DFT results

AlTaO4 (space group Cmmm) / r2SCAN / computed lowest direct bandgap 2.41 eV
CaCuInP2 (space group P3m1) / HSE06 / computed lowest direct bandgap 0.65 eV / crystal density 4.46 g/cm³
CsTaB2O6 (space group Pmn21) / HSE06 / computed lowest direct bandgap 5.27 eV / computed band gap with SOC 4.93 eV
KNaAl2S4 (space group I-4) / HSE06 / computed lowest direct bandgap 4.56 eV
TlVO2(TeO3) (space group Pna21) / HSE06 / computed lowest direct bandgap 3.56 eV
BiMgO(BO3) (space group Pnma) / HSE06 / computed lowest direct bandgap 4.54 eV / computed band gap with SOC 4.12 eV
CsBiO2 (space group C2/c) / HSE06 / computed lowest direct bandgap 3.44 eV / crystal density 6.13 g/cm³
Rb2NbO2N (space group Cmce) / HSE06 / computed lowest direct bandgap 4.11 eV
LiBeP (space group F-43m) / HSE06 / computed lowest direct bandgap 3.56 eV / crystal density 2.04 g/cm³ [experiment: LiBeP (anti-PbFCl type, P4/nmm): density 1.98 g/cm³]
CsGeBr2Cl (space group Cmc21) / HSE06 / computed lowest direct bandgap 3.90 eV
Pb2InNbO6 (space group Imm2) / HSE06 / computed lowest direct bandgap 4.11 eV / crystal density 8.35 g/cm³
CsSnBr2Cl (space group P21/c) / HSE06 / computed lowest direct bandgap 3.00 eV / computed band gap with SOC 2.94 eV [experiment: CsSnBr2Cl (alloy, Pm-3m): band gap 2.1 eV (diffuse reflectance)]
AgTaOCl4 (space group C2/m) / HSE06 / computed lowest direct bandgap 3.33 eV
HgPt4Se2S3 (space group C2/c) / r²SCAN+rVV10 / computed lowest direct bandgap 1.08 eV
RbIO3 (space group Cmc21) / HSE06 / computed lowest direct bandgap 3.83 eV / computed band gap with SOC 3.66 eV [experiment: RbIO3 (R3m): band gap 4.0 eV (powder)]
cubic perovskite SrSiO3 / HSE06 / computed lowest direct bandgap 5.53 eV / crystal density 5.59 g/cm³ / energy above the convex hull of competing phases 310 meV per atom [experiment: SrSiO3 (hexagonal SrSiO3): density 3.65 g/cm³ (single crystal)]
gamma-Sr2GeSe4 / HSE06 / computed lowest direct bandgap 2.70 eV [experiment: band gap 2.0 eV (optical)]
PbLaOF3 (space group R3m) / HSE06 / computed lowest direct bandgap 5.26 eV
CsTlF4 (space group P4/mmm) / HSE06 / computed lowest direct bandgap 5.41 eV
Tl2Sb2TeSe3 (space group Cm) / HSE06 / computed lowest direct bandgap 0.34 eV
CsAc(CO3)2 (space group C2/c) / r2SCAN / computed lowest direct bandgap 5.20 eV
Cu2BeSiSe4 (space group Pmn21) / HSE06 / computed lowest direct bandgap 1.92 eV
Cd(SCN)2 (space group C2/m) / HSE06 / computed lowest direct bandgap 4.38 eV
HgBe2S3 (space group Cmc21) / HSE06 / computed lowest direct bandgap 3.39 eV / computed band gap with SOC 3.38 eV / crystal density 5.03 g/cm³ / energy above the convex hull of competing phases 36 meV per atom